When cubic TiIrPdCu (F-43m) is calculated with PET-OMAD-S (machine-learned potential), the frequency of the lowest Γ-point optical mode (negative values denote imaginary frequencies) is 146.2 cm⁻¹. Experimentally, unstrained PbO2 (rutile, P42/mnm) has a = 4.93, c = 3.37 Å. Experimentally, unstrained PbO2 (tetragonal, P42/mnm) has a density of 9.37 g/cm³. When β-plumbic oxide (biaxial ε$_{∥}$ = -1.2%, (100) plane) is calculated with DFT (PBEsol), the lattice parameter c is 3.373 Å, the theoretical density is 9.378 g cm⁻³, the ⟨d$_{NN}$⟩ is 2.174 Å, the shortest O nearest-neighbour distance is 2.174 Å, the longest O–neighbour distance in the first coordination sphere is 2.185 Å and the relative change in the (100) interplanar spacing is 1.743 %. We ran HSE06 hybrid DFT on GdSnN (P4/nmm) (at 2 GPa) (remark: without LO-TO splitting) and found that its ω$_{max}$(Γ) is 537 cm⁻¹. We ran r2SCAN meta-GGA on rhombohedral CsIrTe$_{2}$ (R-3m) and found that its ΔH$_{f}$ is -0.62 eV atom⁻¹. When rhombohedral Na$_{2}$GeTeO$_{6}$ (R-3) is calculated with r2SCAN meta-GGA, the theoretical energy gap is 1.65 eV. We ran AM05 on Ba2CrNbSO5 (I4mm) (remark: not the ground state) and found that its theoretical energy gap is 0.75 eV. We ran r2SCAN meta-GGA on orthorhombic BaCdF$_{4}$ (Cmc2$_{1}$) and found that its lattice constant a is 4.390 Å, its lattice parameter b is 15.93 Å, its lattice parameter c is 5.875 Å, its theoretical density is 5.267 g cm⁻³, its ⟨d$_{NN}$⟩ is 2.268 Å and its Ba–neighbour distance averaged over the 9 closest atoms is 2.772 Å. When Ge4Te7Se (P3m1) is calculated with MACE-MPA-0 (machine-learned potential), the ΔH$_{f}$ is -0.02 eV atom⁻¹. When rhombohedral ordered Mg$_{0.5}$Zn$_{0.5}$Se (R3m) is calculated with DFT-LDA, the directional harmonic mean hole mass ⟨1/m$_{h}$*⟩⁻¹ is 0.294 m₀. We ran r2SCAN+SOC on VWCN (P3m1) (+0.8% uniaxial strain along [11-20]) and found that its volume per atom is 9.6 Å3/atom. When orthorhombic K$_{2}$VCl$_{3}$F (Immm) is calculated with HSE06 hybrid DFT (remark: not the ground state; without LO-TO splitting), the ω$_{max}$(Γ) is 400 cm⁻¹. When orthorhombic MoAl$_{2}$ (Cmmm) is calculated with HSE06 hybrid DFT, the frequency of the lowest Γ-point optical mode (negative values denote imaginary frequencies) is 146.2 cm⁻¹. When rhombohedral LiGaH (R-3m) is calculated with r2SCAN+rVV10, the theoretical energy gap is 0.63 eV. When monoclinic zinc pyroarsenate (C2/c) is calculated with DFT (PBEsol) (remark: without LO-TO splitting), the ω$_{max}$(Γ) is 918 cm⁻¹. We ran DFT (PBEsol) on CoIr3Sb4Te4 (R3) and found that its frequency of the lowest Γ-point optical mode (negative values denote imaginary frequencies) is 88.52 cm⁻¹. We ran MACE-MPA-0 (machine-learned potential) on tetragonal Hf$_{2}$PdSb$_{3}$ (P-4m2) and found that its frequency of the lowest Γ-point optical mode (negative values denote imaginary frequencies) is 33.19 cm⁻¹. When tetragonal AlGa$_{2}$Ge (P4/mmm) is calculated with DFT (PBEsol), the near-Fermi-level density of states (DOS, window half-width ≈ 0.2 eV) is 0.383 states/eV per atom, the direction-averaged ω$_{p}$ is 11.12 eV, the free-carrier plasma energy in the ab plane is 10.95 eV, the Drude plasma frequency for light polarized along c is 11.45 eV, the orientation-averaged ρλ product is 6.122 10⁻¹⁶ Ω m² and the in-plane ρλ product is 6.303 10⁻¹⁶ Ω m². When fergusonite lanthanum orthoniobate (+1.6% uniaxial strain parallel to [001]) is calculated with r2SCAN meta-GGA, the elastic strain energy is 0.372 meV per atom and the σ$_{uniaxial}$ (tensile > 0) is 0.324 GPa. When BaPbCdO2Br2 (Cm) is calculated with DFT (PBEsol), the frequency of the lowest Γ-point optical mode (negative values denote imaginary frequencies) is 55.08 cm⁻¹. When BaAg2Se2 (P-3m1) (on the lattice of SrAg2Se2) is calculated with HSE06 hybrid DFT, the ⟨d$_{NN}$⟩ is 2.803 Å and the mean bond length between the Ba site and its 6 nearest neighbours is 3.168 Å. We ran HSE06 hybrid DFT on tetragonal Hf$_{2}$Zr$_{3}$Cu (P4/mmm) and found that its near-Fermi-level density of states (DOS, window half-width ≈ 0.2 eV) is 0.829 states/eV per atom. When TaRuP (F-43m) is calculated with DFT (PBEsol), the volume per atom is 16.2 Å3/atom. We ran r2SCAN+D3(BJ)-ATM on trigonal BaMgAg$_{2}$V$_{2}$O$_{8}$ (P-3) and found that its ΔH$_{f}$ is -2.37 eV atom⁻¹. When unstrained MoO3 (Pnma) is measured, the volume is 12.69 Å³/atom (diffraction). We ran DFT (PBEsol) on MoO3 (P63) (+2.4% biaxial strain in the (10-10) plane) and found that its volume per atom is 12.6 Å3/atom.